Q: What does DFT-r2SCAN give for Rb3Cr7O12 (C2/m)?
A: The B0 is 122 GPa.

Task: estimate the DFT-r2SCAN result for interstitial Cu in Li2CrO4 (R-3) (remark: with one Li atom pushed out of its site).
Answer: Eb of one added Cu atom -1.20 eV and ΔV_rel(Cu_i) -1.1 Å^3

Task: estimate the r²SCAN+rVV10 result for the (0001) face of Hf2CBi2 (R-3m).
Answer: work function Φ 4.08 eV

Task: estimate the DFT-r2SCAN result for beta-TaON (P21/c).
Answer: elongation of the equilibrium crystal shape 1.07, particle flatness (Wulff model) 1.13, largest {hkl} Wulff area fraction 43 %, average surface energy γ_avg of the Wulff particle 1.54 J m-2, formation energy ΔEf for a 5 nm crystallite -2.043 eV atom⁻¹ and equilibrium morphology sphericity 0.90

Task: estimate the r²SCAN+rVV10 result for CdIn2SnN4 (Pmc2_1).
Answer: mean atomic volume 15.5 Å³/atom

Task: estimate the BEEF-vdW result for interstitial hydrogen in TiCoGa4Al (P4/mmm).
Answer: Eb of one added H atom -0.98 eV, ΔV_rel(H_i) 3.3 Å^3 and change in total magnetic moment of the cell on adding one H atom 0.00 Bohr magnetons

Q: What does r²SCAN+rVV10 give for the (0 1 0) face of MnSn3O8 (Pmmm) (remark: may be polar)?
A: The γ_surf is 1.59 J m-2.

Q: What does r²SCAN+rVV10 give for Mg5In2 (Ibam)?
A: The B0 is 46 GPa.

Q: What does B3LYP give for TlAu18Al17S36 (P-3m1)?
A: The net spin moment is 0.00 Bohr magnetons per atom.

Task: estimate the DFT-HSE06 result for lutetium pyrosilicate (P4_32_12).
Answer: theoretical direct gap Eg^dir 7.14 eV and theoretical band gap with SOC 7.02 eV
In experiments on Lu2Si2O7 (C2/m), the optical gap is 7.15 eV (10 K, exciton peak in synchrotron VUV luminescence excitation).

Q: What does DFT-r2SCAN give for Pd5AgSn2 (Pbam)?
A: The density ρ is 11.12 g cm⁻³, the E_hull (compound itself excluded from the hull) is 32 meV per atom, the cohesive energy Ec is 4.15 eV atom⁻¹ and the Fermi-level density of states is 0.45 per eV per atom.

Q: What does DFT-r2SCAN give for Na2CaOs4P4 (I4/mmm)?
A: The net spin moment is 0.00 Bohr magnetons per atom.